PBEsol+SOC predicts that ordered CoAlSi0.5Ge0.5 (space group Imma, orthorhombic) has a magnetic moment per atom of 0.1 Bohr magnetons per atom.

DFT (LDA) gives Mg2BaN2 (space group P-3m1, trigonal) a theoretical bandgap of 0.9 eV.

DFT-PBEsol predicts that In2Pt (space group Fm-3m, cubic) (remark: without LO-TO splitting) has a maximum zone-center phonon frequency (no LO-TO splitting) of 139 cm⁻¹.

hybrid DFT (HSE06) gives Cr2MnS4 (space group P-1, triclinic) a largest on-site spin moment of 4.299 Bohr magnetons. In the lab, Cr2MnS4 (Fd-3m) shows an ordered moment of 4.7 μB (powder, for Mn, 4.2 K, neutron diffraction).

DFT (LDA) predicts that Ge3Si2C (space group P3m1) (+2.4% biaxial strain in the (11-20) plane, other dimensions held) has a D(E) averaged from about 0.2 eV below to about 0.2 eV above E_F of 0.098 states/eV per atom, a strain energy of 14.81 meV atom⁻¹ and an average of the two in-plane principal stresses (tension taken as positive) of 5.224 GPa.

PBE0 gives SnPbAg2Cl6 (space group R3, rhombohedral) a theoretical direct gap E_g,dir of 4.849 eV, a G_VRH of 3.06 GPa, a VRH Young's modulus of 8.60 GPa, a single-crystal elastic constant C11 of 24.71 GPa, a single-crystal elastic constant C12 of 19.24 GPa and a single-crystal elastic constant C13 of 10.37 GPa.

HSEsol predicts that Na2PtI6 (space group R-3) (+1.5% uniaxial strain along [11-20]) has a theoretical direct gap E_g,dir of 1.983 eV.

r²SCAN+rVV10 gives Zn2SrN2 (space group P-3m1, trigonal) a theoretical direct gap E_g,dir of 0.946 eV. Measurements on Zn2SrN2 (P-3m1) find a band gap of 1.6 eV (powder).

DFT (r2SCAN) gives Ti2TaGeSi5 (space group C2) a bulk resistivity at room temperature of 13 micro-ohm cm.

hybrid DFT (HSE06) gives CoCu7 (space group Fm-3m, cubic) (on the lattice of Rh7Co) a lowest optical phonon frequency at Γ (imaginary shown as negative) of 90.11 cm⁻¹.

BEEF-vdW predicts that Cd4Al (space group Immm) (on the lattice of Mg4Al) has a D(E) averaged from about 0.2 eV below to about 0.2 eV above E_F of 0.357 states/eV per atom.

rev-vdW-DF2 predicts that GaIn2NaI4 (space group P2/m, monoclinic) (-0.75% uniaxial strain along [001]) has a theoretical bandgap of 1.4 eV.

DFT (r2SCAN) predicts that Si3Ge2Sn (space group I-4m2, tetragonal) (-2.4% uniaxial strain along [001]) has an average volume per atom of 23 Å3/atom.

DFT (r2SCAN) predicts that Au4ScHfMg2Sr2 (space group C222, orthorhombic) has a mass per unit volume of 8.444 g/cm³, a mean NN distance of 2.893 Å, a unit-cell parameter a of 6.267 Å, a b lattice parameter of 12.38 Å, a lattice parameter c of 6.263 Å and a ⟨d⟩ from the Au site to its 5 NNs of 2.790 Å.

DFT (LDA) gives ZnHg2PbTe4 (space group P-4m2, tetragonal) an enthalpy of formation of -0.1 eV/atom.

optB88-vdW gives Sn3Pb3S2Se4 (space group P-3m1, trigonal) a theoretical bandgap of 0.0 eV.

PET-OMAD-S (machine-learned potential) gives LiCuGa2Se4 (space group I-42m) (+0.5% uniaxial strain along [100]) a lowest optical phonon frequency at Γ (imaginary shown as negative) of 69.98 cm⁻¹.

DFT-PBEsol gives ScAl2N3 (space group Imm2) a theoretical bandgap of 2.5 eV.

HSEsol gives Sr3BAsO3 (space group P63/mmc, hexagonal) a theoretical direct gap E_g,dir of 2.828 eV.

DFT-PBEsol predicts that ordered Sn0.25Si0.25Ge0.5 (space group R3m, rhombohedral) (+3% biaxial strain in the (0001) plane) has a strain along the (0001) plane normal of -1.262 %.

rev-vdW-DF2 predicts that Li3AsSe3S (space group Cm, monoclinic) (remark: without LO-TO splitting) has a maximum zone-center phonon frequency (no LO-TO splitting) of 424 cm⁻¹.

DFT-PBEsol predicts that Sn2CdPb3S6 (space group C2/m, monoclinic) has a unit-cell parameter a of 17.80 Å, a b lattice parameter of 4.100 Å, a lattice parameter c of 8.195 Å, a mass per unit volume of 6.649 g/cm³, a mean NN distance of 2.762 Å and a lattice angle β of the conventional cell of 103.6 degrees.

rVV10 gives ordered HfS1.25Te0.75 (space group Pm, monoclinic) (+1.6% uniaxial strain along [100]) a lowest optical phonon frequency at Γ (imaginary shown as negative) of 18.36 cm⁻¹.

hybrid DFT (HSE06) gives Al3NbTi2 (space group Cmmm, orthorhombic) an average volume per atom of 16 Å3/atom.

rVV10 predicts that ZnPb2I6 (space group P-31m, trigonal) has a theoretical bandgap of 1.6 eV.

rVV10 predicts that AlTaTi2 (space group Fm-3m, cubic) has an enthalpy of formation of -0.2 eV/atom.

DFT (r2SCAN) predicts that SrAgO2 (space group P4/mmm) (-0.8% uniaxial strain along [001]) has an average volume per atom of 15 Å3/atom.

DFT (r2SCAN) gives Ni9W2Cr (space group P-3m1, trigonal) an average volume per atom of 12 Å3/atom.

PET-MAD-S 1.6 (machine-learned potential) gives ScRhAu2 (space group P4/mmm) (+3% uniaxial strain along [110]) an average volume per atom of 17 Å3/atom.

r²SCAN+SOC gives GaNa2F5 (space group P4/mmm, tetragonal) an enthalpy of formation of -2.9 eV/atom.

DFT (r2SCAN) predicts that Sn4Ni2Pd (space group R-3m, rhombohedral) has an enthalpy of formation of -0.3 eV/atom.

SOGGA11 predicts that MnMgC2O6 (space group R-3, rhombohedral) (-1.5% biaxial strain in the (10-10) plane, other dimensions held) has a largest on-site spin moment of 4.580 Bohr magnetons.